First-principles data

monoclinic Be2 Se3 Zn1 [No. 9] | DD-r²SCANH with spin-orbit coupling | calculated band gap: 3.89 eV
Ca7MgPd8Te8O48 [P-3] | r²SCANh | volume: 12.6 Å³/atom
orthorhombic Co1 Ga1 La2 O6 [No. 51] | r²SCAN+rVV10 | volume: 11.2 Å³/atom
monazite HoPO$_{4}$ | HSE | formation energy: -3.14 eV/atom [measured: HoPO4 (I41/amd): formation enthalpy -1972 kJ/mol (powder, 298.15 K, oxide-melt solution calorimetry)]